Computed values

Calculations on La$_4$N$_3$HF$_2$ (space group #6) with hybrid DFT (HSE06) yield a calculated E$_{gap}$ of 2.32 eV. With DFT (PBE), we obtain for the β-potassium bismuth disulfide (11$\bar{2}$0) surface (thickness t = 8.3 Å) a calculated E$_{gap}$ of 2.08 eV. Experimentally, bulk KBiS2 (R-3m) has a band gap of 1.55 eV (powder, diffuse reflectance).